{"compound": "MnFe3Al2", "space_group": "Cmmm", "method": "PET-OMat-S (machine-learned potential)", "formation enthalpy [eV atom⁻¹]": -0.22}
{"compound": "Cd3PbTe4", "space_group": "No. 221", "method": "TM", "formation enthalpy [eV atom⁻¹]": -0.28}
{"compound": "KHCl2", "space_group": "R-3m", "method": "RPA@r2SCAN", "formation enthalpy [eV atom⁻¹]": -1.35}
{"compound": "AuPd4Sb", "space_group": "No. 166", "method": "PET-MAD-S 1.6 (machine-learned potential)", "formation enthalpy [eV atom⁻¹]": -0.06}
{"compound": "LaAg3Sb2", "space_group": "P-3m1", "method": "DFT (r2SCAN)", "formation enthalpy [eV atom⁻¹]": -0.51}
{"compound": "CdAuGa", "space_group": "No. 62", "method": "DFT-PBEsol", "formation enthalpy [eV atom⁻¹]": -0.21}
{"compound": "Mg3HfIr8", "space_group": "No. 156", "method": "MACE-MPA-0 (machine-learned potential)", "formation enthalpy [eV atom⁻¹]": -0.40}
{"compound": "ScInS3", "space_group": "No. 10", "method": "DFT-PBEsol", "formation enthalpy [eV atom⁻¹]": -0.95}
{"compound": "AgAlGeSe4", "space_group": "No. 82", "method": "hybrid DFT (HSE06)", "formation enthalpy [eV atom⁻¹]": -0.58}
{"compound": "Ca2PdGa3", "space_group": "No. 69", "method": "PET-OMat-S (machine-learned potential)", "formation enthalpy [eV atom⁻¹]": -0.59}
{"compound": "CaYSe2", "space_group": "P63/mmc", "method": "DFT (LDA)", "remark": "doubtful: it includes the strain energy of another functional's geometry", "formation enthalpy [eV atom⁻¹]": -1.95}
{"compound": "Sr2SnH8", "space_group": "No. 12", "method": "DFT-PBEsol", "formation enthalpy [eV atom⁻¹]": -0.14}
{"compound": "ZrMo4Se10", "space_group": "No. 164", "method": "hybrid DFT (HSE06)", "remark": "doubtful: it includes the strain energy of another functional's geometry", "formation enthalpy [eV atom⁻¹]": -0.58}
{"compound": "La4Zn4Mg3In", "space_group": "No. 6", "method": "DFT-PBEsol", "formation enthalpy [eV atom⁻¹]": -0.26}
{"compound": "FeCoAl2", "space_group": "P4/mmm", "method": "DFT (r2SCAN)", "remark": "doubtful: it relaxed to a cell whose proportions differ from the given one's by over 8%", "formation enthalpy [eV atom⁻¹]": -0.38}
{"compound": "ZrSnPt2Se8", "space_group": "No. 12", "method": "DFT (LDA)", "remark": "doubtful: it includes the strain energy of another functional's geometry", "formation enthalpy [eV atom⁻¹]": -0.58}
{"compound": "KSrAs", "space_group": "P4/nmm", "method": "DFT (r2SCAN)", "formation enthalpy [eV atom⁻¹]": -0.96}
{"compound": "Mo5Sb4", "space_group": "No. 87", "method": "MACE-MPA-0 (machine-learned potential)", "formation enthalpy [eV atom⁻¹]": 0.08}
{"compound": "CaCo2P2", "space_group": "No. 139", "method": "MACE-MPA-0 (machine-learned potential)", "formation enthalpy [eV atom⁻¹]": -0.86}
{"compound": "Fe2Pt3Cu2", "space_group": "No. 12", "method": "DFT (r2SCAN)", "formation enthalpy [eV atom⁻¹]": -0.18}
{"compound": "CdGa4Se7", "space_group": "C2/c", "method": "DFT-PBEsol", "formation enthalpy [eV atom⁻¹]": -0.49}
{"compound": "AlMnNi2C", "space_group": "No. 123", "method": "RPA@PBEsol", "remark": "doubtful: it includes the strain energy of another functional's geometry", "formation enthalpy [eV atom⁻¹]": -0.18}
{"compound": "RuGa2", "space_group": "No. 123", "method": "DFT (r2SCAN)", "formation enthalpy [eV atom⁻¹]": -0.26, "expt.": "RuGa2 (Fddd): formation enthalpy -123 kJ/mol, or -0.425 eV per atom (give or take 0.017, by direct synthesis calorimetry)"}
{"compound": "Ti5ZnTl2", "space_group": "I4/mmm", "method": "DFT (r2SCAN)", "formation enthalpy [eV atom⁻¹]": 0.00}
{"compound": "PtSSe", "space_group": "No. 166", "system": "R-3m ordering, 38% unlike pairs", "method": "PET-OMat-S (machine-learned potential)", "remark": "doubtful: it includes the strain energy of another functional's geometry", "formation enthalpy [eV atom⁻¹]": -0.36}
{"compound": "RhPdNi2Ge2", "space_group": "No. 99", "method": "DFT-PBEsol", "formation enthalpy [eV atom⁻¹]": -0.49}
{"compound": "Ta2Cr3Fe", "space_group": "No. 166", "method": "DFT-PBEsol", "formation enthalpy [eV atom⁻¹]": -0.13}
{"compound": "Ba2IrRuIn4", "space_group": "Amm2", "method": "N12", "remark": "doubtful: it includes the strain energy of another functional's geometry", "formation enthalpy [eV atom⁻¹]": -0.21}
{"compound": "W2Co8NiGa", "space_group": "No. 156", "method": "DFT-PBEsol", "formation enthalpy [eV atom⁻¹]": 0.01}
{"compound": "ZrAgAl", "space_group": "P-62m", "method": "hybrid DFT (HSE06)", "formation enthalpy [eV atom⁻¹]": -0.26}
{"compound": "SrPtO3", "space_group": "Cmcm", "method": "MACE-MPA-0+D3(BJ) (machine-learned potential)", "formation enthalpy [eV atom⁻¹]": -1.73}
{"compound": "PdNi6Ge4", "space_group": "P3m1", "method": "DFT (r2SCAN)", "formation enthalpy [eV atom⁻¹]": -0.19}